| Formula | Symmetry | Case | Functional | Volume per atom [A^3/atom] | experimental value |
|---|---|---|---|---|---|
| cristobalite-type boron arsenate | - | ε_biax = -1.5% in the (001) plane | PBEsol | 11.4 | unstrained BAsO4 (I-4): volume = 11.26 Å³/atom (diffraction) |
| VCuO2 | P63/mmc | at 3 GPa | SevenNet-l3i5 (machine-learned potential) | 11.4 | - |
| CuO (cupric oxide) | No. 131 | - | PBE | 11.2 | CuO (C2/c): volume = 10.13 Å³/atom (diffraction) |
| YInSc2Al2N6 | C2 | -0.8% uniaxial strain along [010] | PET-OMAD-S (machine-learned potential) | 11.0 | - |
| Sn2Ge3SiN8 | C2 | - | MACE-MPA-0+D3(BJ) (machine-learned potential) | 12.3 | - |
| Mg3ZnSe4 | No. 187 | - | PBEsol | 23.8 | - |
| Nb3B4 | No. 71 | - | PET-OMAD-S (machine-learned potential) | 10.3 | volume = 10.97 Å³/atom (diffraction) |
| TiSi (titanium monosilicide) | No. 216 | - | LDA | 22.7 | - |